First-principles data

We ran r2SCAN+rVV10 on rubidium silver telluride (RbAg2Te2) (No. 139) and found that its average volume per atom is 29.9 Å^3/atom. When the Ta-Fe-Ga compound Ta4FeGa (No. 156) is calculated with r2SCAN meta-GGA, the average volume per atom is 16.3 Å^3/atom. When neodymium gallium telluride (Nd3GaTe2) (No. 12) is calculated with HSE06 hybrid DFT, the average volume per atom is 31.0 Å^3/atom. We ran r2SCAN+U on NiBiIO6 (No. 149) and found that its average volume per atom is 12.9 Å^3/atom. When ordered Mg0.2Zn0.8Se (No. 82) is calculated with r2SCAN meta-GGA, the average volume per atom is 23.4 Å^3/atom. When KTbTe4 (P4/nbm) is calculated with HSE06 hybrid DFT, the average volume per atom is 34.4 Å^3/atom. We ran r2SCAN+rVV10 on titanium arsenide (Ti4As3) (No. 220) and found that its average volume per atom is 15.9 Å^3/atom. When ThAlSbO6 (No. 149) is calculated with HSE06 hybrid DFT, the average volume per atom is 12.5 Å^3/atom. When mercury zinc sulfide (HgZn2S3) (No. 43) is calculated with r2SCANh, the average volume per atom is 21.4 Å^3/atom. When the Zr-Au-Al compound Zr3Au2Al (No. 227) is calculated with r2SCAN meta-GGA, the average volume per atom is 19.7 Å^3/atom. We ran HSEsol on barium tungsten oxide (Ba3WO6) (No. 225) and found that its average volume per atom is 16.8 Å^3/atom. We ran r2SCAN meta-GGA on vanadium aluminum boride (V3Al2B2) (No. 65) and found that its average volume per atom is 11.5 Å^3/atom. We ran r2SCAN+U on yttrium molybdenum oxide (Y5Mo2O12) (No. 5) and found that its average volume per atom is 13.2 Å^3/atom. As measured, Y5Mo2O12 (C2/m) has a volume of 13.10 Å³/atom (diffraction). We ran r2SCAN meta-GGA on Ag5Ga (C2/m) and found that its average volume per atom is 17.1 Å^3/atom. We ran r2SCAN+rVV10 on the Ba-Mg-Bi compound BaMgBi2 (No. 139) and found that its average volume per atom is 34.0 Å^3/atom. When γ′-Co3Ti is calculated with r2SCAN meta-GGA, the average volume per atom is 11.5 Å^3/atom. In the lab, Co3Ti (Pm-3m) shows a volume of 11.38 Å³/atom (diffraction).